DFT results

tetragonal Al₄Au₃Sr₂As [P4̄m2] / r2SCAN+rVV10 / DOS within ~0.4 eV of E_F: 0.410 states/eV per atom
cubic PbSnW₆ [Pm3̄], superlattice with a 1 + 1 repeat / WC / DOS within ~0.4 eV of E_F: 0.552 states/eV per atom
Fe4Pt6CoNi [P4/mmm], 1 + 1 superlattice / r2SCAN+rVV10 / DOS within ~0.4 eV of E_F: 0.735 states/eV per atom / spin polarisation of the electronic states near the Fermi level: -58.73 % / max. atomic spin moment m_s: 3.281 μ_B
orthorhombic Ga₃Al₃Pt₂Co₄ [Pmmm], superlattice with a 1 + 1 repeat / DFT-PBEsol / DOS within ~0.4 eV of E_F: 0.411 states/eV per atom / isotropic shear modulus μ (Hill approximation): 87.55 GPa / VRH Young's modulus: 229.2 GPa / Poisson's ratio (Voigt–Reuss–Hill average): 0.309 / longitudinal sound velocity v_l (polycrystalline): 5.567 km s⁻¹ / isotropic aggregate V_S: 2.926 km s⁻¹
Nb4Pt [R-3m] / DFT-r2SCAN / DOS within ~0.4 eV of E_F: 0.975 states/eV per atom
Zr8NiPtAl2 [P422] / DFT-r2SCAN / DOS within ~0.4 eV of E_F: 1.195 states/eV per atom
PtAuIn3 [P2/c], 2 + 2 superlattice / DFT-r2SCAN / DOS within ~0.4 eV of E_F: 0.298 states/eV per atom
rhombohedral Mo₂Ti₂Nb₃ [R3̄m] / HISS / DOS within ~0.4 eV of E_F: 0.803 states/eV per atom
Rh2AlGa [R-3m], 2 + 2 superlattice / DFT-PBEsol / DOS within ~0.4 eV of E_F: 0.409 states/eV per atom
orthorhombic GaAu₂ [Pnma] / HSE12 (remark: doubtful: the cells may differ in a second way, such as a distortion that only some of them made, so their differences needn't come from the stated change) / DOS within ~0.4 eV of E_F: 0.211 states/eV per atom
anti-ThCr2Si2-type BiGd₂O₂ / DFT-HSE06 / DOS within ~0.4 eV of E_F: 0.113 states/eV per atom / spin polarisation of the electronic states near the Fermi level: -1.00 % / max. atomic spin moment m_s: 6.932 μ_B
HfSnPb [C2/m], 2 + 2 superlattice / DFT-r2SCAN / DOS within ~0.4 eV of E_F: 0.389 states/eV per atom
Mn2FeIr2CoAlGa [P-4m2], 2 + 2 superlattice / DFT-r2SCAN (remark: doubtful: the cell's symmetry or starting geometry may have kept it from a lower structure) / DOS within ~0.4 eV of E_F: 0.553 states/eV per atom / spin polarisation of the electronic states near the Fermi level: -5.35 %
Ta3Nb3Zn2 [R32], 1 + 1 superlattice / DFT-HSE06 / DOS within ~0.4 eV of E_F: 0.897 states/eV per atom
HfTi2AlN [Cmcm] / r2SCAN+SOC / DOS within ~0.4 eV of E_F: 0.516 states/eV per atom
tetragonal RuTa [P4/nmm] / revTPSS / DOS within ~0.4 eV of E_F: 0.860 states/eV per atom
Fe3AlSi2 [P4/mmm] / DFT-PBEsol / DOS within ~0.4 eV of E_F: 0.655 states/eV per atom
tetragonal Mo2B [I4/mcm] / DFT-r2SCAN / DOS within ~0.4 eV of E_F: 0.606 states/eV per atom
USbTe [P4/nmm] / TM / DOS within ~0.4 eV of E_F: 1.157 states/eV per atom / spin polarisation of the electronic states near the Fermi level: 79.30 % / max. atomic spin moment m_s: 2.483 μ_B; vs experiment: ordered moment 1.93 μB (tetragonal P4/nmm, single crystal, for U, magnetization)
HfTiTe4 [P2/m] / rev-vdW-DF2 / DOS within ~0.4 eV of E_F: 0.455 states/eV per atom
cubic CdMo₃ [Pm3̄n] / DFT-HSE06 (remark: doubtful: the average over energy may be far from the value at the Fermi level itself, and can even change the other way) / DOS within ~0.4 eV of E_F: 0.454 states/eV per atom
hexagonal AlTiB₄ [P6/mmm], superlattice with a 2 + 2 repeat / AM05 / DOS within ~0.4 eV of E_F: 0.202 states/eV per atom
1T-NbTe2 [P-3m1] / rev-vdW-DF2 / DOS within ~0.4 eV of E_F: 0.619 states/eV per atom
HfZrTiAlN [Pmma], 2 + 2 superlattice / DFT-PBEsol / DOS within ~0.4 eV of E_F: 0.568 states/eV per atom
trigonal BiIn₄ [P3̄m1] / rSCAN (remark: doubtful: differences from other cells or methods may come from unequal k-meshes, smearings or other settings) / DOS within ~0.4 eV of E_F: 0.442 states/eV per atom
hexagonal Pt₂YGe [P6₃/mmc] / optB88-vdW / DOS within ~0.4 eV of E_F: 0.427 states/eV per atom
hexagonal PbSnIr₂ [P6̄m2] / MS2 / DOS within ~0.4 eV of E_F: 0.468 states/eV per atom
cubic ZnFe₄Hf [F4̄3m] / DFT-r2SCAN / DOS within ~0.4 eV of E_F: 0.748 states/eV per atom / spin polarisation of the electronic states near the Fermi level: -32.90 % / max. atomic spin moment m_s: 2.047 μ_B
orthorhombic PtSnZr₂ [Amm2], superlattice with a 1 + 1 repeat / DFT-r2SCAN / DOS within ~0.4 eV of E_F: 0.877 states/eV per atom
monoclinic CuCoWTi [Pm] / BEEF-vdW / DOS within ~0.4 eV of E_F: 0.793 states/eV per atom / spin polarisation of the electronic states near the Fermi level: -5.24 %
tetragonal Zr₄CN₂ [I4̄m2] / rev-vdW-DF2 / DOS within ~0.4 eV of E_F: 0.526 states/eV per atom
SmOBr [P4/nmm] / LDA (VWN) (remark: doubtful: the average over energy may be far from the value at the Fermi level itself, and can even change the other way) / DOS within ~0.4 eV of E_F: 2.594 states/eV per atom